Simulation summary

| Crystal | Symmetry | Case | Theory | Result | experiment |
|---|---|---|---|---|---|
| MnPd3Ni4 | I4/mmm | - | PET-OMat-S (machine-learned potential) | Hill shear modulus 71.74 GPa; isotropic Young's modulus in the Voigt–Reuss–Hill (VRH) scheme 187.0 GPa; single-crystal elastic constant C11 225.9 GPa; single-crystal elastic constant C12 130.1 GPa; single-crystal elastic constant C13 130.5 GPa; single-crystal elastic constant C33 196.2 GPa | - |
| arsenic monosulfide (AsS) | C2/c | at 3 gigapascals | r2SCAN | calculated electronic band gap 1.21 eV | AsS (realgar, P21/c) at ambient pressure: band gap 2.5 eV |
| SrAuAs | P-6m2 | - | r2SCAN | bulk modulus K 63 GPa | - |
| gallium(III) chloride (GaCl3) | P21/c | at 8 gigapascals | evGW0@PBEsol | calculated direct band gap 5.590 eV | - |
| Mo5Cu | C2/m | - | HSE06 | electronic density of states near the Fermi level (within about 0.2 eV) 0.546 states/eV per atom | - |
| AuCu I | - | uniaxial [110] strain of +1.6% | PBEsol | electronic density of states near the Fermi level (within about 0.2 eV) 0.303 states/eV per atom; strain energy per atom 0.854 meV per atom; uniaxial normal stress (compression negative) 1.259 GPa | - |
| BeCu2SiS4 | I-42m | - | PBEsol | average volume per atom 16.3 Å3/atom | - |
| nickel diselenide (NiSe2) | Pa-3 | - | PBEsol | D_calc 7.264 g/cm3; mean nearest-neighbor separation 2.414 Å; unit cell dimension a 5.829 Å; mean distance between the nickel site and the 6 closest atoms 2.414 Å | density 6.72 g/cm³ (pyrite, powder, 298 K, pycnometry), a = 5.96 Å (pyrite) |
| kesterite-type CZTSe | - | uniaxial [100] strain of -1% | HSE06 | calculated direct band gap 0.797 eV | unstrained Cu2ZnSnSe4 (I-4): band gap 1.0 eV (direct) |
| neptunium tribromide (NpBr3) | P63/m | - | HSE06+SOC | magnetic moment 0.92 Bohr magnetons per atom | - |
| C46H54Si2 | P-1 | - | rVV10 | unit cell dimension a 7.934 Å; length of lattice vector b 8.352 Å; unit-cell edge length c 16.11 Å; D_calc 1.179 g/cm3; mean nearest-neighbor separation 1.155 Å; shortest Si–X distance (X in the first shell) 1.838 Å | a = 8.032, b = 8.431, c = 16.362 Å (single crystal, 123 K, single-crystal X-ray diffraction, on the paper's own axes) |
| TaNb2Si6 | I212121 | I212121 order with 33% unlike pairs | r2SCAN | average volume per atom 14.5 Å3/atom | - |